{"formula": "I6SnTlY", "sg": "P312, no. 149", "xc": "BLYP", "incompressibility [GPa]": 10}
{"formula": "PtTiZr", "sg": "I4mm, no. 107", "xc": "PET-OMat-S (machine-learned potential)", "incompressibility [GPa]": 143}
{"formula": "AuInPd2", "sg": "I4/mmm, no. 139", "xc": "PET-OMAD-S (machine-learned potential)", "incompressibility [GPa]": 156}
{"formula": "PtAs2 (platinum diarsenide)", "sg": "C2/c, no. 15", "xc": "DFT (LDA)", "incompressibility [GPa]": 111, "experimental value": "PtAs2 (cubic pyrite, Pa-3): bulk modulus 224 GPa (powder, synchrotron X-ray diffraction in diamond anvil cell)"}
{"formula": "CaPb3", "sg": "Pm-3m, no. 221", "xc": "DFT-r2SCAN", "incompressibility [GPa]": 43}
{"formula": "CdMgSSe", "sg": "P1, no. 1", "xc": "PET-MAD-S 1.6 (machine-learned potential)", "incompressibility [GPa]": 50}
{"formula": "ScPdIn5", "sg": "P4/mmm", "xc": "PET-OMAD-S (machine-learned potential)", "incompressibility [GPa]": 72}
{"formula": "AuBr3Cs3Rb", "sg": "Amm2, no. 38", "xc": "PET-OMat-S (machine-learned potential)", "incompressibility [GPa]": 10}
{"formula": "BrLaO2Pb", "sg": "I4mm, no. 107", "xc": "DFT-PBEsol", "incompressibility [GPa]": 35}
{"formula": "AuBa2O4Sc", "sg": "P4/mmm, no. 123", "xc": "DFT (LDA)", "incompressibility [GPa]": 107}
{"formula": "Na2RhO2F", "sg": "P-3m1", "xc": "DFT-PBEsol", "incompressibility [GPa]": 100}
{"formula": "NbTa4V2", "sg": "Cmmm, no. 65", "xc": "DFT-HSE06", "incompressibility [GPa]": 206}
{"formula": "AgAuSn", "sg": "I4mm, no. 107", "xc": "PET-MAD-S 1.6 (machine-learned potential)", "incompressibility [GPa]": 79}
{"formula": "AsGaIn2Sb2", "sg": "P3m1, no. 156", "xc": "PET-OMAD-S (machine-learned potential)", "incompressibility [GPa]": 45}
{"formula": "Ca4SeSF4", "sg": "C2/m", "xc": "SevenNet-0 (machine-learned potential)", "incompressibility [GPa]": 60}
{"formula": "GaMg5Pd", "sg": "P4/mmm, no. 123", "xc": "PET-MAD-S 1.6 (machine-learned potential)", "incompressibility [GPa]": 49}